DFT results

* BaCa3Rh6Cu2 in R3m: DFT-r2SCAN lattice constant a 5.402 Å, lattice constant c 25.53 Å, density 7.739 g/cm³, mean distance to the nearest neighbour 2.761 Å, shortest distance from Rh to its first shell of neighbours 2.592 Å, longest distance from Rh to its first shell of neighbours 3.174 Å
* rhombohedral Pt2AgSn4 in R-3m, rhombohedral: DFT-r2SCAN lattice constant a 4.411 Å, lattice constant c 27.74 Å, density 10.37 g/cm³, mean distance to the nearest neighbour 2.749 Å
* Cd8SeTe7 in R3m: DFT-r2SCAN lattice constant a 4.602 Å, lattice constant c 90.12 Å, density 5.642 g/cm³, mean distance to the nearest neighbour 2.803 Å
* ordered BiSbS0.5Te2.5, freestanding sheet: DFT-PBEsol lattice constant a 4.216 Å, lattice constant b 7.301 Å, mean distance to the nearest neighbour 2.958 Å, height between the outermost atoms 7.428 Å
* hexagonal molybdenum digermanide in P6_222, hexagonal, ε_biax = +1.5% in the (0001) plane: DFT-r2SCAN lattice constant a 4.878 Å, lattice constant c 6.705 Å, density 8.698 g/cm³, mean distance to the nearest neighbour 2.641 Å, shortest distance from Mo to its first shell of neighbours 2.642 Å, longest distance from Mo to its first shell of neighbours 2.817 Å [lab value: unstrained MoGe2 (β, MoSi2 type, I4/mmm): density = 8.91 g/cm³ (X-ray)]
* rhombohedral ordered ZnS0.75Te0.25 in R3m, rhombohedral, at p = 2 GPa: DFT-HSE06 lattice constant a 3.928 Å, lattice constant c 38.58 Å, density 4.690 g/cm³, mean distance to the nearest neighbour 2.359 Å, shortest distance from S to its first shell of neighbours 2.309 Å, longest distance from S to its first shell of neighbours 2.376 Å
* hexagonal Co3Si in P6_3/mmc, hexagonal, uniaxially strained by +2% along [0001]: DFT-r2SCAN lattice constant a 4.871 Å, lattice constant c 3.987 Å, density 8.306 g/cm³, mean distance to the nearest neighbour 2.431 Å, shortest distance from Si to its first shell of neighbours 2.435 Å, longest distance from Si to its first shell of neighbours 2.442 Å [lab value: unstrained Co3Si (P63/mmc): a = 4.98, c = 4.07 Å (powder)]
* V3CP in Cmcm, +0.5% biaxial strain in the (001) plane: DFT-r2SCAN lattice constant a 3.126 Å, lattice constant b 9.676 Å, lattice constant c 7.455 Å, density 5.767 g/cm³, mean distance to the nearest neighbour 2.087 Å, shortest distance from V to its first shell of neighbours 1.968 Å
* monoclinic CoPtIr2Ge2Si6 in Pm, monoclinic, ε_biax = -3% in the (001) plane: DFT-r2SCAN lattice constant a 6.814 Å, lattice constant b 3.824 Å, lattice constant c 7.338 Å, density 8.773 g/cm³, mean distance to the nearest neighbour 2.370 Å, shortest distance from Ge to its first shell of neighbours 2.400 Å
* tetragonal ZrSiS4 in I4_1/amd, tetragonal, at p = 4 GPa: DFT-HSE06 lattice constant a 8.154 Å, lattice constant c 7.282 Å, density 3.397 g/cm³, mean distance to the nearest neighbour 2.178 Å, shortest distance from S to its first shell of neighbours 2.091 Å, longest distance from S to its first shell of neighbours 2.091 Å
* zinc selenide: DFT-PBEsol lattice constant a 5.638 Å, density 5.350 g/cm³, mean distance to the nearest neighbour 2.441 Å [lab value: a = 5.671 Å (300 K), density = 5.262 g/cm³ (cubic, single crystal, 298 K)]
* monoclinic HfSnS3Se in Cm, monoclinic, uniaxially strained by -0.8% along [010]: r2SCAN+D3(BJ) lattice constant a 13.66 Å, lattice constant b 3.638 Å, lattice constant c 6.424 Å, density 5.542 g/cm³, mean distance to the nearest neighbour 2.554 Å, shortest distance from Se to its first shell of neighbours 2.669 Å
* rhombohedral Zn2HfSnO6 in R3, rhombohedral: DFT-r2SCAN lattice constant a 5.277 Å, lattice constant c 28.35 Å, density 7.635 g/cm³, mean distance to the nearest neighbour 2.003 Å
* hexagonal TaWN2 in P-6m2, hexagonal, ε_biax = -1.2% in the (0001) plane: DFT-PBEsol lattice constant a 2.852 Å, lattice constant c 5.782 Å, density 16.01 g/cm³, mean distance to the nearest neighbour 2.184 Å, shortest distance from N to its first shell of neighbours 2.178 Å, longest distance from N to its first shell of neighbours 2.205 Å
* tetragonal BaAu2AlSn in P4/nmm, tetragonal, at p = 1 GPa: DFT-r2SCAN lattice constant a 4.769 Å, lattice constant c 10.63 Å, density 9.301 g/cm³, mean distance to the nearest neighbour 2.829 Å, shortest distance from Au to its first shell of neighbours 2.545 Å, longest distance from Au to its first shell of neighbours 2.920 Å
* rhombohedral Hf2MnCo3 in R-3m, rhombohedral, ε_biax = -1% in the (0001) plane: DFT-PBEsol lattice constant a 4.829 Å, lattice constant c 11.60 Å, density 12.52 g/cm³, mean distance to the nearest neighbour 2.516 Å, shortest distance from Hf to its first shell of neighbours 2.782 Å, longest distance from Hf to its first shell of neighbours 2.945 Å